Computed values

According to DFT-LDA, TeAs2 (space group P-3m1) has an atomic volume of 24.3 Å³/atom.
At the GGA-PBEsol level, the gold tantalum selenide Au2TaSe (space group R-3m) shows an elastic stiffness coefficient c13 of 135.0 GPa, an elastic stiffness coefficient c33 of 173.9 GPa, an elastic stiffness coefficient c44 of 59.32 GPa, a ν_VRH of 0.398, a longitudinal sound speed in the polycrystalline material of 3.330 km/s and a S-wave velocity of the polycrystalline material of 1.372 km/s.
Measurements on YF3 (Pnma) find a volume of 11.96 Å³/atom (diffraction). At the GGA-PBEsol level, YF3 (space group Pmmn) shows an atomic volume of 11.5 Å³/atom.
According to r²SCAN, Mn5Co intermetallic (space group P-62m) (+1.5% shear deformation between [0001] and [11-20]) has a reflectivity R(λ = 589 nm) of 71.51 %, a refractive index at 589 nm of 4.980, an optical extinction coefficient at a wavelength of 589 nm of 5.844, a refractive index at 193 nm of 0.687 and an optical extinction coefficient at a wavelength of 193 nm of 2.121.
According to evGW@r2SCAN, the lead tin telluride PbSn2Te3 (space group P-3m1) has a theoretical E_g^dir of 0.483 eV.
At the Stillinger-Weber (force field) level, Hg7S3Te4 (space group R3m) shows an elastic stiffness coefficient c44 of 15.44 GPa, a ν_VRH of 0.355, a longitudinal sound speed in the polycrystalline material of 2.971 km/s, a S-wave velocity of the polycrystalline material of 1.410 km/s and a Debye characteristic temperature from elastic data of 152.5 K.
At the r2SCAN+D3(BJ) level, Ge3S4Te2 (space group P3m1) (biaxial ε_∥ = +1%, (0001) plane) (remark: doubtful) shows an atomic volume of 22.5 Å³/atom.
At the r2SCAN+rVV10 level, the niobium tungsten rhenium sulfide Nb2WReS8 (space group Pmm2) (same cell size and shape as Nb2WReSe8) shows a mean distance to the closest neighbouring atom of 2.463 Å and an average S-site bond length (3 nearest neighbors) of 2.470 Å.
According to MS-PBEl, C4H4Cl2 (space group P-1) has a hole effective mass (harmonic mean over directions) of 3.764 m₀.
According to BEEF-vdW, Cu2SiTe3 (space group Cm) (ordered variant in Cm) has a theoretical bandgap energy of 0.00 eV.
According to SCAN+rVV10, MgGeSe2 (space group P4/mmm) has an atomic volume of 21.1 Å³/atom.
At the r²SCAN level, TiRu2Al (space group P4/mmm) shows an atomic volume of 13.9 Å³/atom.